Crystal & Symmetry & System & Functional & Theoretical minimum direct energy gap [eV] & experiment \\
\hline
ZnSiN2 & P3m1 & - & PBE0 & 2.927 & - \\
wurtzite aluminum arsenide & - & +0.75% uniaxial strain along [1-100] & GW (G0W0@PBEsol) & 2.522 & unstrained AlAs (zinc blende, F-43m): smallest direct gap = 3.03 eV (300 K) \\
In2TeSe & - & sheet, +3% biaxial strain in its plane & HSE & 1.778 & - \\
GeO$_4$Si & Cmmm, No. 65 & -0.75% biaxial strain in the (001) plane & PBE0@PBE & 5.381 & - \\
Li$_2$O$_3$Se & Cc, No. 9 & - & WC & 3.984 & - \\
C$_2$CdO$_6$Zn & R$\bar{3}$, No. 148 & - & GW (G0W0@PBE) & 6.345 & - \\
Hf$_5$N$_8$Si & I$\bar{4}$, No. 82 & - & GGA-PBEsol & 1.773 & - \\
β-cesium chloride & - & +2% uniaxial strain along [110], other dimensions held & GW (G0W0@PBE) & 7.555 & unstrained CsCl (Pm-3m): band gap = 8.3 eV \\
SeTeZr & - & nanosheet & LDA & 0.509 & - \\
thortveitite-type In2Ge2O7 & C2/m & - & LDA & 1.853 & band gap = 4.43 eV \\
potassium tellurite & P$\bar{3}$, No. 147 & -4.5% biaxial strain in the (0001) plane, other dimensions held & HSE06@PBE & 4.927 & - \\
Al$_2$BIn$_3$N$_6$ & Cm, No. 8 & - & HSE06@PBE & 2.015 & - \\